First-principles data

According to DFT-r2SCAN, orthorhombic VYO$_4$ (Cmc2$_1$) has an average volume per atom of 11 A^3/atom. Measurements on VYO4 (I41/amd) find a volume of 13.28 Å³/atom (diffraction). At the r²SCANh level, ZnAl2S4 (Pc) shows a calculated bandgap energy of 4.5 eV. As measured, ZnAl2S4 (spinel, Fd-3m) has a band gap of 3.42 eV. According to r²SCAN+rVV10, monoclinic Nb$_2$BiO$_7$ (P2) has a mass per unit volume of 6.21 g/cc, a decomposition energy ΔE$_d$ (compound minus competing phases) of 60 meV/atom and a cohesive energy (E$_{coh}$) of 5.98 eV atom⁻¹. At the DFT-r2SCAN level, hieratite (K$_2$SiF$_6$) shows a ΔE$_f$ of -3.4 eV atom⁻¹. Experimentally, it has a formation enthalpy of -2956 kJ/mol (298.15 K, National Bureau of Standards evaluated thermochemical data). According to r²SCAN+U, orthorhombic GaNiF$_5$ (Pnna) (remark: the magnetic order is undecided) has a total magnetic moment per atom of 0.3 μB per atom. According to PBEsol+DMFT at 600 K with a fixed double counting, paramagnetic, tetragonal Co$_5$Ta$_3$B$_2$ (P4/mbm) (double counting: fixed, bands: pbesol, kelvin: 600) has a DMFT bandgap E$_g$ in the PM phase of 0.0 eV, a DMFT mass enhancement 1/Z of 1.57, a Sommerfeld coefficient γ per formula unit from DMFT of 50.5 mJ/(mol K²), a largest long-lived local moment along one axis in paramagnetic DMFT of 0.46 Bohr magnetons and a largest equal-time local moment ⟨m_z²⟩^(1/2) from dynamical mean-field theory (DMFT) of 1.49 Bohr magnetons. According to r²SCAN+U, CoSbO4 (P2/c) has a mass per unit volume of 6.76 g/cc and a decomposition energy ΔE$_d$ (compound minus competing phases) of 59 meV/atom. At the r²SCAN+U level, tetragonal WNiCu$_2$O$_5$ (P4/nmm) shows a ΔE$_f$ of -1.2 eV atom⁻¹. According to DFT-r2SCAN, monoclinic WBa$_2$PN$_5$ (P2$_1$/c) has a mass per unit volume of 5.89 g/cc, a decomposition energy ΔE$_d$ (compound minus competing phases) of 67 meV/atom and a cohesive energy (E$_{coh}$) of 5.32 eV atom⁻¹. At the DFT-r2SCAN level, K2Na3B3 (P6/mmm) shows a total magnetic moment per atom of 0.0 μB per atom. At the DFT-r2SCAN level, monoclinic MoZn$_2$O$_5$ (C2/c) shows a mass per unit volume of 5.28 g/cc, a decomposition energy ΔE$_d$ (compound minus competing phases) of 29 meV/atom and a cohesive energy (E$_{coh}$) of 4.71 eV atom⁻¹. According to r²SCAN+U, monoclinic V$_2$RhO$_5$ (C2/c) has an average volume per atom of 10 A^3/atom. At the the RPA on the volume (on r²SCAN's orbitals) level, orthorhombic IrTh$_3$H$_4$O$_4$ (Amm2) shows an equilibrium volume V$_0$ within the random phase approximation (RPA) of 11.99 A^3/atom. At the DFT-r2SCAN level, the (111) surface of fluorite-type PtAl2 (Fm-3m) shows an E$_{vac}$ − E$_F$ of 4.2 eV. According to r²SCAN+rVV10, monoclinic Zr$_3$Se$_7$ (C2/m) has a total magnetic moment per atom of 0.0 μB per atom. At the DFT-r2SCAN level, Rb4Ti2NH2OF15 (P1) shows a Young's modulus of elasticity of 23 GPa. At the DFT-r2SCAN level, AgSbO3 (C2/m) shows a modulus of elasticity in shear of 24 GPa and a Young's modulus of elasticity of 67 GPa. At the DFT-r2SCAN level, tetragonal Rh$_4$O$_3$ (P4$_2$/nmc) shows a mass per unit volume of 9.12 g/cc, a decomposition energy ΔE$_d$ (compound minus competing phases) of 209 meV/atom, a cohesive energy (E$_{coh}$) of 4.76 eV atom⁻¹ and a density of states at the Fermi level of 0.87 per eV per atom. At the DFT-r2SCAN level, LaYSc2O6 (Pmn21) shows an average volume per atom of 13 A^3/atom. At the DFT-r2SCAN level, triclinic SnZrGe (P$\bar{1}$) shows a mass per unit volume of 6.41 g/cc, a decomposition energy ΔE$_d$ (compound minus competing phases) of 92 meV/atom, a cohesive energy (E$_{coh}$) of 4.77 eV atom⁻¹ and a density of states at the Fermi level of 0.29 per eV per atom. At the DFT-r2SCAN level, rhombohedral CrAlO$_2$ (R$\bar{3}$m) shows an average volume per atom of 10 A^3/atom. At the r²SCAN+DMFT at 600 K, paramagnetic level, tetragonal V$_4$La$_3$O$_{12}$ (I4/mmm) (double counting: following, bands: r2scan, kelvin: 600) shows a DMFT bandgap E$_g$ in the PM phase of 0.0 eV. According to DFT-r2SCAN, monoclinic NiBa$_5$O$_2$ (C2/m) has a total magnetic moment per atom of 0.0 μB per atom. At the DFT-r2SCAN level, hexagonal Mo$_3$CaP (P$\bar{6}$m2) shows an average volume per atom of 19 A^3/atom.